Task: estimate the DFT (r2SCAN) result for ε-Lu₂S₃.
Answer: average volume per atom 23.8 Å^3/atom

Q: What does DFT (PBE) give for Sn₂Pb₂SeS₃ in P4/mmm?
A: The average volume per atom is 26.8 Å^3/atom.

Task: estimate the DFT (PBE) result for YGaAlN₃ in Cm.
Answer: average volume per atom 13.6 Å^3/atom

Q: What does DFT-LDA give for BaSrTiSnO₆ in F4̄3m?
A: The average volume per atom is 12.7 Å^3/atom.

Task: estimate the DFT (PBEsol) result for AlIn2Ga3Sb6 in P31m.
Answer: average volume per atom 30.6 Å^3/atom

Task: estimate the DFT (PBEsol) result for CdZn₃O₄ in Pm.
Answer: average volume per atom 12.7 Å^3/atom

Q: What does PET-OMat-S (machine-learned potential) give for PdPtCu₆ in Fm3̄m?
A: The average volume per atom is 12.8 Å^3/atom.

Q: What does DFT (r2SCAN) give for Cr₃TaCN₃ in P3m1?
A: The average volume per atom is 8.9 Å^3/atom.

When Ca2FeO3Cl (P4/nmm) is measured, the volume is 14.44 Å³/atom (diffraction).
Task: estimate the PBE+D3(BJ) result for Ca₂FeO₃Cl in P4/nmm.
Answer: average volume per atom 14.1 Å^3/atom

Q: What does PET-OMat-S (machine-learned potential) give for GeSiCSn in P3m1?
A: The average volume per atom is 19.0 Å^3/atom.

Q: What does DFT (PBE) give for Ga₅P₄As in Cm?
A: The average volume per atom is 21.4 Å^3/atom.

Task: estimate the DFT (PBE) result for InBiSb₂Se₂Te₄ in Pm.
Answer: average volume per atom 33.3 Å^3/atom

Task: estimate the DFT (PBEsol) result for Rh₃Te₄ in C2/m.
Answer: average volume per atom 21.7 Å^3/atom

Q: What does revTPSS give for MgCdO₂ in P4/mmm?
A: The average volume per atom is 11.8 Å^3/atom.

Q: What does PET-OMAD-S (machine-learned potential) give for TiVW₂N₂ in Imm2?
A: The average volume per atom is 11.4 Å^3/atom.

Experimentally, Ag (Fm-3m) has a volume of 17.05 Å³/atom (293 K, diffraction).
Q: What does PET-OMat-S (machine-learned potential) give for Ag in Cmcm?
A: The average volume per atom is 17.9 Å^3/atom.